Calculated properties

TaTi3 [I4/mmm] by OFR2 → DOS within ~0.2 eV of EF 1.507 states/eV per atom, avg. Fermi velocity vF 3.087 10⁵ m/s
In2PSb [P-4m2], at 4.5 GPa by HSEsol → DOS within ~0.2 eV of EF 0.328 states/eV per atom, avg. Fermi velocity vF 11.52 10⁵ m/s
MoPd8 [I4/mmm], +0.75% biaxial strain in the (001) plane by DFT-PBEsol (remark: doubtful: the average over energy may be far from the value at the Fermi level itself, and can even change the other way) → DOS within ~0.2 eV of EF 0.877 states/eV per atom
Pd4InGa5 [Cm], +6.75% shear strain between [010] and [100] by vdW-DF → DOS within ~0.2 eV of EF 0.283 states/eV per atom
L21 NbCo2Al, -1.5% uniaxial strain along [001], other dimensions held by DFT (LDA) → DOS within ~0.2 eV of EF 0.769 states/eV per atom, avg. Fermi velocity vF 2.266 10⁵ m/s, spin polarization around the Fermi energy 2.69 %, maximum atom-resolved spin moment 0.790 μB; vs measured: unstrained NbCo2Al (Fm-3m): ordered moment 0.67 μB (for Co)
TiSe2 [P63mc], -2% biaxial strain in the (0001) plane by MS1 → DOS within ~0.2 eV of EF 0.261 states/eV per atom
Fe4CoNi2 [Fmm2], +3% biaxial strain in the (001) plane by N12 → DOS within ~0.2 eV of EF 0.931 states/eV per atom, spin polarization around the Fermi energy -46.23 %, maximum atom-resolved spin moment 2.593 μB
Co7Ni [P-6m2], on the lattice of Co7Pd by DFT-r2SCAN → DOS within ~0.2 eV of EF 0.798 states/eV per atom, spin polarization around the Fermi energy -68.76 %, maximum atom-resolved spin moment 1.908 μB
FeAu5Ag2 [I4/mmm] by mBEEF → DOS within ~0.2 eV of EF 0.710 states/eV per atom, spin polarization around the Fermi energy -63.74 %, maximum atom-resolved spin moment 3.321 μB
SnZrSe2Te2 [Cm], -3.6% biaxial strain in the (100) plane by HSE06+D3(BJ) → DOS within ~0.2 eV of EF 0.161 states/eV per atom
CsMnOSe [P4/nmm], on the lattice of TlMnOSe by DFT-PBEsol → DOS within ~0.2 eV of EF 0.618 states/eV per atom, spin polarization around the Fermi energy 79.66 %, maximum atom-resolved spin moment 3.434 μB
ZrTiCo2 [Fm-3m] by DFT-r2SCAN → DOS within ~0.2 eV of EF 0.592 states/eV per atom, avg. Fermi velocity vF 3.607 10⁵ m/s, spin polarization around the Fermi energy 55.26 %, maximum atom-resolved spin moment 1.444 μB
Ge3Se2S [Amm2], +1.6% biaxial strain in the (001) plane, other dimensions held by rev-vdW-DF2 → DOS within ~0.2 eV of EF 0.064 states/eV per atom, E(ε) − E(0) 2.253 meV atom⁻¹, average in-plane stress (σxx + σyy)/2 (tensile > 0) 1.097 GPa
LiCoN [Pmn21] by DFT-HSE06 → DOS within ~0.2 eV of EF 0.284 states/eV per atom
RuPd3Ge4 [Pm] by SOGGA11 → DOS within ~0.2 eV of EF 0.358 states/eV per atom
Ti4SnSb [P-6m2] by mBEEF → DOS within ~0.2 eV of EF 1.049 states/eV per atom
PdAu4Ag [F-43m] by DFT-r2SCAN → DOS within ~0.2 eV of EF 0.302 states/eV per atom
Hf2Pd3Au4 [C2/m], +2.4% uniaxial strain along [010] by r2SCAN+D3(BJ)-ATM → DOS within ~0.2 eV of EF 0.321 states/eV per atom
TiW2Al5 [P4/mmm] by TASK → DOS within ~0.2 eV of EF 0.485 states/eV per atom
Ag3Sn [P63/mmc], -1.6% biaxial strain in the (10-10) plane by DFT-PBEsol (remark: doubtful) → DOS within ~0.2 eV of EF 0.264 states/eV per atom
HfZr2Rh3 [Immm], -1% biaxial strain in the (001) plane by OFR2 → DOS within ~0.2 eV of EF 0.410 states/eV per atom, E(ε) − E(0) 3.421 meV atom⁻¹, average in-plane stress (σxx + σyy)/2 (tensile > 0) -3.073 GPa
Zr3Ti3GaBi2 [P-62m], +1.6% biaxial strain in the (0001) plane by BLYP → DOS within ~0.2 eV of EF 0.417 states/eV per atom
hcp Ni [P63/mmc], -3% biaxial strain in the (10-10) plane by LDA (VWN) → DOS within ~0.2 eV of EF 1.972 states/eV per atom, avg. Fermi velocity vF 1.910 10⁵ m/s, spin polarization around the Fermi energy -82.03 %, maximum atom-resolved spin moment 0.609 μB; vs measured: unstrained Ni (Fm-3m): ordered moment 0.6 μB (for Ni, reduced to saturation at 0 K)
CaCoZn3 [Pm-3m] by DFT-r2SCAN → DOS within ~0.2 eV of EF 0.383 states/eV per atom
MoIr7 [P-6m2], on the lattice of MoCo7 by vdW-DF-C09 (remark: doubtful) → DOS within ~0.2 eV of EF 0.646 states/eV per atom
Zr2Ni4GaSb [P-3m1], -2% uniaxial strain along [1-100] by DFT-HSE06 → DOS within ~0.2 eV of EF 0.399 states/eV per atom, E(ε) − E(0) 3.794 meV atom⁻¹, uniaxial stress σ (positive in tension) -4.228 GPa
Ir3Co4Rh [P4mm], at 3 GPa by DFT-r2SCAN → DOS within ~0.2 eV of EF 1.042 states/eV per atom, spin polarization around the Fermi energy -34.39 %, maximum atom-resolved spin moment 2.019 μB
MoRu5Si4 [P4/mmm] by r2SCAN+SOC (remark: doubtful) → DOS within ~0.2 eV of EF 0.231 states/eV per atom
Hf3MoC3N [Amm2] by DFT-r2SCAN → DOS within ~0.2 eV of EF 0.333 states/eV per atom
TaTi2Se6 [C2/m], -2.4% biaxial strain in the (001) plane by HSE06+D3(BJ) → DOS within ~0.2 eV of EF 0.292 states/eV per atom, E(ε) − E(0) 7.321 meV atom⁻¹, average in-plane stress (σxx + σyy)/2 (tensile > 0) -2.322 GPa
Li2IrBr2Cl4 [P-1], +1% biaxial strain in the (001) plane by DFT (LDA) → DOS within ~0.2 eV of EF 0.743 states/eV per atom
CdLi5 [P-62m] by DFT-r2SCAN → DOS within ~0.2 eV of EF 0.390 states/eV per atom